We ran SCAN on orthorhombic calcium chloride (Pnnm, No. 58) and found that its calculated smallest direct gap is 6.04 eV. When CaCl2 (Pnnm) is measured, the band gap is 10.5 eV (single crystal, XPS and quantum yield).
When rock-salt ScN (Fm-3m) is calculated with B3LYP, the calculated smallest direct gap is 2.42 eV. In experiments on it, the smallest direct gap is 2.1 eV (rock-salt).
When LFP (Pnma, No. 62) is calculated with r2SCAN0, the calculated smallest direct gap is 5.43 eV.
We ran revPBE on yttrium(III) chloride (C2/m, No. 12) (remark: it relaxed far from the starting structure) and found that its calculated smallest direct gap is 5.20 eV.
We ran HSEsol on thallium arsenic selenide (R3m, No. 160) and found that its calculated smallest direct gap is 0.90 eV. In the lab, it shows a band gap of 1.3 eV.
When lawsonite (CaAl2Si2O7(OH)2·H2O) (Cmcm, No. 63) is calculated with RPBE, the calculated smallest direct gap is 5.10 eV.
We ran r2SCAN0 on RbCu2VS4 (rubidium copper vanadium sulfide) (Ama2, No. 40) (structure relaxed at the r²SCAN level) and found that its calculated smallest direct gap is 3.09 eV. Experiment gives it a band gap of 1.45 eV (optical measurement).
When Dy2O3 (Ia-3) (on the r2SCAN structure) is calculated with G0W0 from HSE06 (remark: 4f levels left out), the calculated smallest direct gap is 6.51 eV. Experiment gives it a band gap of 5.0 eV.
We ran rVV10 on In2 Li2 Se6 Si1 (Cc, No. 9) and found that its calculated smallest direct gap is 1.18 eV. Experimentally, it has a band gap of 2.54 eV (powder).
We ran SCAN on pyrite-type platinum diarsenide and found that its calculated smallest direct gap is 1.19 eV.
We ran rev-vdW-DF2 on 2H-molybdenum diselenide and found that its calculated smallest direct gap is 1.42 eV. When it is measured, the smallest direct gap is 1.55 eV (single crystal, 300 K, A exciton transition energy, exciton binding not added, piezoreflectance).
We ran DFT-HSE06 on tetrapotassium hexaniobate (Pna21, No. 33) (structure relaxed at the r²SCAN level) and found that its calculated smallest direct gap is 4.32 eV. Experiment gives it a band gap of 3.5 eV (layered compound).
When BaTm2ZnO5 (Pnma) is calculated with HSEsol (remark: 4f levels left out), the calculated smallest direct gap is 4.70 eV.
When alpha-gallium(II) telluride (at the r2SCAN+rVV10 geometry) is calculated with G0W0 from r2SCAN, the calculated smallest direct gap is 1.95 eV. In the lab, it shows a band gap of 1.8 eV (layered, 0 K).
We ran r2SCAN+rVV10 on demicheleite-(Br) (bismuth sulfide bromide) and found that its calculated smallest direct gap is 2.34 eV. Experiment gives BiSBr (Pnma) a smallest direct gap of 2.03 eV (film, photothermal deflection spectroscopy).
We ran TASK on AgCd2GaS4 (silver cadmium gallium sulfide) (Pmn21, No. 31) (structure relaxed at the r²SCAN level) and found that its calculated smallest direct gap is 2.59 eV. Experiment gives it an optical gap of 2.15 eV (orthorhombic, 300 K).